Simulation summary

[r2SCAN] HfPd7Ga2 in No. 139: nearest neighbours (Pd–Ga) = 2.50 Å, nearest neighbours (Hf–Pd) = 2.80 Å, nearest neighbours (Pd–Pd) = 2.80 Å
[r2SCAN] Ni2N in P4/mmm: mean interband ε2 from 800 to 2500 nm = 23
[r2SCAN] ScHf2NiIr2Al3 in No. 38: plasma frequency = 3.76 eV, rms Fermi velocity = 4.39 ×10⁵ m/s, resistivity times mean free path = 16.4 ×10⁻¹⁶ Ω m², lowest plasma frequency = 2.39 eV, highest plasma frequency = 5.48 eV, resistivity times mean free path along best axis = 8.21 ×10⁻¹⁶ Ω m²
[r2SCAN] Mn2NiAl3 in No. 123: nearest neighbours (Ni–Al) = 2.48 Å, nearest neighbours (Mn–Al) = 2.65 Å
[r2SCAN] SiO2 in Ibam: mean Bader charge (Si) = 3.37 e, mean Bader charge (O) = -1.68 e
[GW (G₀W₀@HSE06)] γ-trititanium pentaoxide: theoretical band gap = 0.77 eV; vs lab value: Ti3O5 (C2/m): band gap 0.3 eV (single crystal, 295 K, onset of optical conductivity from polarized reflectivity)
[r2SCAN+rVV10 shifted to the HSE06 gap] C7H14Cl2N6OS2 in No. 2: refractive index at long wavelengths = 1.79, electronic permittivity = 3.22, refractive index at 589 nm = 1.84, birefringence at long wavelengths = 0.244, birefringence at 589 nm = 0.284, Abbe number = 23
[r2SCAN] Sr11Ge4N6 in No. 125: theoretical least direct gap slope with log volume = 1.70 eV, hydrostatic bulk modulus = 46.7 GPa
[r2SCAN] Ta3Sb(PO4)6 in R3: distance to the next valence band = 1.57 eV
[r2SCAN] TiVRu in No. 156: nearest neighbours (Ti–V) = 2.61 Å, nearest neighbours (V–Ru) = 2.62 Å, nearest neighbours (Ti–Ru) = 2.63 Å
[r2SCAN] PtSi (platinum monosilicide) in No. 129: mean Bader basin volume (Pt) = 19.3 Å³, mean Bader basin volume (Si) = 9.7 Å³
[r2SCAN] GaAl14Si in No. 38: volume = 15.9 Å³/atom
[r2SCAN] NaTa3N5 in No. 63: field gradient Vzz (Na) = 0.66 ×10²¹ V/m², field gradient's asymmetry (Na) = 0.59, quadrupole coupling size (Na) = 1.65 MHz, highest NQR line (Na) = 0.872 MHz
[r2SCAN] Ca2Ir4ZnSi3 in No. 115: permittivity at 633 nm (ε1) = 0.75, permittivity at 633 nm (ε2) = 19
[r2SCAN+rVV10] C14H14CoN2O8 in No. 2: electron mass (at 24° from the normal to the bc plane) = 1.5 m_e, electron mass (at 19° from c) = 1.8 m_e, electron mass (at 3° from the normal to the ac plane) = 43 m_e
[r2SCAN+U] Cs2AgPuI6 in No. 12: energy above hull = 0.0 meV/atom, density = 5.06 g/cm³